Simulation summary

Task: estimate the PBE+D3(BJ) result for SrHg<sub>2</sub>SnO<sub>5</sub> (strontium mercury tin oxide) in P3m1.
Answer: mean atomic volume 14.1 Å³ per atom

Q: What does GGA-PBE give for Dy<sub>8</sub>Fe<sub>5</sub>C<sub>12</sub> (dysprosium iron carbide) in C2/m?
A: The mean atomic volume is 14.2 Å³ per atom.

Task: estimate the DFT-LDA result for HfSiC<sub>2</sub> in R3m.
Answer: mean atomic volume 12.7 Å³ per atom

Q: What does GGA-PBE give for ZnCuRh<sub>4</sub>O<sub>8</sub> (zinc copper rhodium oxide) in F-43m?
A: The mean atomic volume is 11.4 Å³ per atom.

Q: What does rigid-ion Morse (force field) give for Mg3Zn5O8 in Pm (+1% biaxial strain in the (001) plane)?
A: The mean atomic volume is 12.3 Å³ per atom.

Task: estimate the PET-MAD-S 1.6 (machine-learned potential) result for CsW<sub>2</sub>S<sub>6</sub> (cesium tungsten sulfide) in Fd-3m.
Answer: mean atomic volume 27.0 Å³ per atom

Task: estimate the GGA-PBE result for Ta2MnB2 in P4/mbm.
Answer: mean atomic volume 11.3 Å³ per atom

Task: estimate the PET-MAD-S 1.6 (machine-learned potential) result for In<sub>2</sub>GaAlAs<sub>4</sub> (indium gallium aluminum arsenide) in Cm.
Answer: mean atomic volume 25.5 Å³ per atom

Task: estimate the GGA-PBEsol result for Ni3Tl2S2 in R-3m.
Answer: mean atomic volume 16.6 Å³ per atom

Q: What does GFN1-xTB (tight binding) give for Pt (platinum) in Fm-3m?
A: The mean atomic volume is 17.3 Å³ per atom.
In the lab, it shows a volume of 15.08 Å³/atom (diffraction).

Q: What does BLYP give for BeCdSeS in Pmm2?
A: The mean atomic volume is 22.2 Å³ per atom.

Q: What does PET-MAD-S 1.6 (machine-learned potential) give for AuCu3-type ScIn<sub>3</sub>?
A: The mean atomic volume is 22.6 Å³ per atom.
When ScIn3 (Pm-3m) is measured, the volume is 22.18 Å³/atom (diffraction).

Task: estimate the PBE+D3(BJ) result for Hf<sub>3</sub>Zr<sub>2</sub>S<sub>5</sub>Te<sub>5</sub> in P3m1.
Answer: mean atomic volume 25.1 Å³ per atom

Q: What does GGA-PBE give for InGa<sub>3</sub>N<sub>2</sub>As<sub>2</sub> in Pm (under uniaxial strain of +1% in the [010] direction)?
A: The mean atomic volume is 18.6 Å³ per atom.

Task: estimate the LAK result for CsAlO<sub>2</sub> (cesium aluminate) in Fd-3m.
Answer: mean atomic volume 17.0 Å³ per atom
When it is measured, the volume is 16.60 Å³/atom (diffraction).

Task: estimate the revPBE result for ZrMoO<sub>5</sub> (zirconium molybdenum oxide) in Pm (biaxial ε<sub>∥</sub> = -0.5%, (010) plane).
Answer: mean atomic volume 14.1 Å³ per atom

Q: What does rev-vdW-DF2 give for Na6Cl5Br in Cmmm (-1.5% biaxial strain in the (010) plane)?
A: The mean atomic volume is 22.7 Å³ per atom.

Q: What does Tersoff (force field) give for Ge<sub>3</sub>Si in P6<sub>3</sub>mc?
A: The mean atomic volume is 21.9 Å³ per atom.

Q: What does DFT-LDA give for PtS2 in P63/mmc?
A: The mean atomic volume is 16.9 Å³ per atom.
Measurements on PtS2 (P-3m1) find a volume of 18.26 Å³/atom (diffraction).

Task: estimate the PET-OMat-S (machine-learned potential) result for Sn2GeC in P-4m2 (+2% biaxial strain in the (001) plane).
Answer: mean atomic volume 23.1 Å³ per atom

Task: estimate the PET-OMat-S (machine-learned potential) result for GaAl2BN4 in P3m1.
Answer: mean atomic volume 9.8 Å³ per atom

Q: What does MACE-MPA-0 (machine-learned potential) give for the Nb-W-Al compound NbWAl<sub>10</sub> in P312 (biaxial ε<sub>∥</sub> = +1.5%, (0001) plane)?
A: The mean atomic volume is 15.8 Å³ per atom.

Task: estimate the GGA-PBE result for TaWMoN<sub>3</sub> (tantalum tungsten molybdenum nitride) in P3m1.
Answer: mean atomic volume 10.5 Å³ per atom

Task: estimate the MACE-MPA-0 (machine-learned potential) result for ScGa2AlO6 in Cm (+4.5% biaxial strain in the (001) plane).
Answer: mean atomic volume 11.9 Å³ per atom